Computed values

| compound | symmetry | theory | volume [Å³ per atom] | experimental value |
|---|---|---|---|---|
| YInS<sub>3</sub> (yttrium indium sulfide) | P2<sub>1</sub>/m, #11 | r2SCAN+rVV10 | 27.3 | - |
| PrNiZn<sub>4</sub> intermetallic | P-6m2, #187 | r²SCAN | 16.6 | - |
| Sr<sub>3</sub>Sn<sub>5</sub> intermetallic | Cmcm, #63 | r²SCAN | 31.8 | volume = 30.90 Å³/atom (diffraction) |
| SrCaZn3 | Cmcm | r2SCAN+rVV10 | 25.1 | - |
| Cd2TeS | P-4m2 | r2SCAN+rVV10 | 29.5 | - |
| NaCl-type tin(II) sulfide | - | r²SCAN | 24.5 | volume = 24.39 Å³/atom (diffraction) |
| Bi<sub>3</sub>AsTe<sub>6</sub> | R3m, #160 | HSE | 34.3 | - |
| Zn<sub>3</sub>Te<sub>2</sub>Se | Cc, #9 | HSE | 26.9 | - |
| CePbBa2O6 | P2_1/c | r2SCAN+rVV10 | 16.3 | - |
| wadsleyite (magnesium orthosilicate) | Imma, #74 | r²SCAN | 9.6 | volume = 9.63 Å³/atom (diffraction) |
| ScHf | Pmma | r²SCAN | 23.2 | - |
| kagome metal CsTi<sub>3</sub>Bi<sub>5</sub> | - | r²SCAN | 31.6 | - |
| La(CN<sub>2</sub>)Cl | P2<sub>1</sub>/m, #11 | r2SCAN+rVV10 | 15.8 | volume = 15.92 Å³/atom (diffraction) |
| bcc SF6 | Im-3m | rev-vdW-DF2 | 14.4 | SF6 (C2/m): volume = 12.64 Å³/atom (diffraction) |
| trigonal K2 O8 Rb1 Tb1 V2 | P$\bar{3}$m1 | r2SCAN+rVV10 | 16.4 | volume = 17.04 Å³/atom (diffraction) |
| LaAl<sub>4</sub> intermetallic | I4/mmm, #139 | r²SCAN | 21.2 | - |